Formula  Space group  Case  Method  Remark  Result  experiment
B1 Hf1 Rh3  Pm$\bar{3}$m  -  PBEsol  without LO-TO splitting  highest-frequency Γ mode without LO–TO splitting 589 1/cm  -
Mg6 Pd2 Zn1  P$\bar{3}$m1  -  TM  -  density of states within about 0.2 eV of the Fermi energy 0.301 states/eV per atom  -
Hf1 S2 Se2 Sn1  Cm  -4.5% strain applied along the [001] axis  r2SCAN+D3(BJ)  -  volume per atom 24.0 Å^3/atom  -
As4 Ba2 Hf1 Rh2 Ti1  C222  at the lattice parameters of Ba$_{2}$HfTiRh$_{2}$P$_{4}$  r2SCAN+SOC  -  density of states within about 0.2 eV of the Fermi energy 0.394 states/eV per atom  -
As3 In5 P1 Sb1  Imm2  -  PBEsol  -  Debye temperature Θ$_{D}$ from the average sound velocity 232.8 K  -
MnFe2Si  Fm-3m  +2.4% shear strain between [110] and [001]  HSE06  doubtful: the cells may be in different spin or electronic states, so their differences needn't come from the stated change  net magnetization 2.22 μ_B/atom  unstrained MnFe2Si (Fm-3m): saturation moment per atom 0.525 μB (magnetization)
Br4 Se4 Ti1 Zr1  C2  at the lattice parameters of ZrTiS$_{4}$Br$_{4}$  r2SCAN+D3(BJ)  -  mean nearest-neighbour distance 2.495 Å; average distance from the Se site to its first coordination shell 2.300 Å  -
S1 Ta1  I4$_{1}$md  -  HSE06  -  calculated band gap 0.00 eV  -